Calculated properties

HfTiVTe6 [P3m1]; MS-PBEl (remark: doubtful: it includes the strain energy of another functional's geometry); heat of formation -0.62 eV/atom
Pb4SbAsBr2 [I-4m2]; SOGGA; bulk modulus 38 GPa
Fe$_2$Pt$_7$ [#162]; EAM (force field); lowest zone-centre optic mode frequency (negative when imaginary) 65.74 cm-1
ferruccite (NaBF$_4$), uniaxial strain ∥ [001]: +2.4%, transverse dimensions constant; GGA-PBEsol; ε$_s$ 4.6
FeCo$_2$B [#62], biaxial ε$_∥$ = -0.5%, (100) plane; GGA-PBEsol; net magnetization 1.10 Bohr magnetons per atom
Nb8Re [I4/mmm]; GAM; volume per atom 17.7 Å^3/atom
Ti3S4Te2 [P-3m1]; mBEEF; average DOS within approximately ±0.2 eV of the Fermi level 0.357 states/eV per atom
BeZn$_5$S$_5$Se [#156]; HSE; electron effective mass 0.22 mₑ
ScMn3Ag12 [P4/mmm]; MACE-MPA-0 (machine-learned potential) (remark: not the ground state); bulk modulus 82 GPa
paramontroseite VO$_2$, under biaxial strain of -2.4% in the (010) plane, other dimensions fixed; PBEsol+DMFT; largest long-lived d-shell local moment in the paramagnetic state 0.678 Bohr magnetons; largest instantaneous d-shell magnetic moment 1.584 Bohr magnetons; QP mass enhancement 2.065
C3HClS3 [P21/c]; HSE06+D3(BJ); computed direct band gap 3.107 eV
TiTaIrNi5 [Pmm2], -1.5% biaxial strain in the (010) plane; r²SCAN; unit-cell edge length a 3.594 Å; cell parameter along the b axis 3.765 Å; length of lattice vector c 7.134 Å; density ρ 12.29 g/cc; mean nearest-neighbour (NN) spacing 2.510 Å; minimum first-shell coordination distance d$_{min}$ of Ir 2.532 Å
W$_2$CoAl$_3$ [#166]; MGGAC; average DOS within approximately ±0.2 eV of the Fermi level 0.279 states/eV per atom
NaZnP [#187]; optB88-vdW; volume per atom 20.8 Å^3/atom
fcc Ti; r²SCAN; bulk modulus 114 GPa; vs measured: Ti (P63/mmc): bulk modulus = 105.1 GPa (isothermal)
RuIrO$_4$ [#31], biaxial ε$_∥$ = +2.4%, (001) plane; DFT-LDA; volume per atom 10.3 Å^3/atom
PtB [#139]; HSE; average DOS within approximately ±0.2 eV of the Fermi level 0.072 states/eV per atom
Au$_2$Cu [#69], I4mm-type ordering; r²SCAN; volume per atom 15.6 Å^3/atom
VNi$_2$ [#139]; r2SCAN+rVV10; volume per atom 11.2 Å^3/atom; vs measured: VNi2 (Immm): volume = 11.57 Å³/atom (diffraction)
A15 Ti$_3$Ir, +2.25% [110] uniaxial strain; r2SCAN-L (remark: doubtful: the cells may differ in a second way, such as a distortion that only some of them made, so their differences needn't come from the stated change); average DOS within approximately ±0.2 eV of the Fermi level 1.243 states/eV per atom
Sc$_2$Ag$_2$Cu$_2$MgIn [#115]; GGA-PBEsol; elastic stiffness constant C$_{33}$ 116.7 GPa; elastic stiffness constant C$_{44}$ 60.12 GPa; VRH Poisson's ratio 0.328; longitudinal wave velocity of the polycrystalline aggregate 4.569 km/s; transverse sound velocity v$_t$ of the polycrystalline aggregate 2.311 km/s; Debye characteristic temperature from elastic data 298.9 K
Ir$_4$Ni$_3$Ag [#115]; MACE-MPA-0 (machine-learned potential) (remark: without LO-TO splitting); highest phonon wavenumber at q = 0 (without LO–TO splitting) 203 cm-1
CuPS3 [C2/m], C2/m order with 43% unlike pairs; PET-MAD-S 1.6 (machine-learned potential); heat of formation -0.08 eV/atom
YTaN2O [P4mm], at 10 GPa; r²SCAN; bulk modulus 202 GPa